Simulation summary

Ga7N5P2 in I-4m2
functional: r²SCAN
atomic volume: 13.6 Å³/atom

Cu₂La₃Ge₄ in #12, uniaxial strain ε = +1.2% along [100]
functional: r²SCAN
atomic volume: 22.6 Å³/atom

Ti2Co4Al3 in P-3m1
functional: SevenNet-l3i5 (machine-learned potential)
atomic volume: 12.7 Å³/atom

MgTaRh2 in P4/mmm
functional: optPBE-vdW
atomic volume: 15.9 Å³/atom

Mo₂Hf₃Se₉Te in #156, external pressure of 1 GPa
functional: r2SCAN+rVV10
atomic volume: 23.1 Å³/atom

Al₂Ti₅C₃ MAX phase
functional: PBEsol
atomic volume: 12.9 Å³/atom

CBr₂Se₄ in #33, external pressure of 1 GPa
functional: MACE-MPA-0+D3(BJ) (machine-learned potential)
remark: doubtful: it relaxed to a cell whose proportions differ from the given one's by over 8%
atomic volume: 27.1 Å³/atom
lab value: CBr2Se4 (Pna21) at ambient pressure: volume 26.82 Å³/atom (diffraction)

NbV2Sn6 in C222
functional: r²SCAN
atomic volume: 20.3 Å³/atom